First-principles data

Formula; Space group; System; measured; Theory; Remark; Result
PdNi3; No. 225; at a pressure of 12 GPa; Ni0.75Pd0.25 (alloy, Fm-3m) at ambient pressure: saturation moment per atom = 0.59 μB; PBEsol; -; net moment 0.43 μB/atom
NbTa2C3; No. 189; at a pressure of 10 GPa; -; r²SCAN; -; calculated band gap 0.00 eV
CuO; No. 131; biaxial ε_∥ = +0.5%, (001) plane; -; LDA; -; "density of states within about 0.2 eV of the Fermi level 0.554 states/eV per atom; mean Fermi velocity 3.003 10⁵ m/s; energy relative to the unstrained cell 0.207 meV/atom; mean in-plane stress, positive in tension 1.050 GPa"
Sn3CuO4; No. 99; -; -; rVV10; -; energy of formation -1.20 eV/atom
Ge3N4; No. 220; -; -; PBE; -; calculated band gap 1.51 eV
wurtzstannite Cu2ZnSnS4; -; -; -; PBEsol; doubtful: the gap is so narrow that the bands may be crossed or inverted; calculated band gap 0.07 eV
GaAl2N3; No. 71; biaxial ε_∥ = -1%, (001) plane; -; PBE; -; "lattice constant a 2.899 Å; lattice constant b 4.098 Å; lattice constant c 8.821 Å; density 5.252 g/cm³; mean distance to the nearest neighbour 2.031 Å; shortest distance from Ga to its first shell of neighbours 2.049 Å"
Fe2PtPd; Pmmm; -; -; MACE-MPA-0 (machine-learned potential); -; volume 14.1 Å³/atom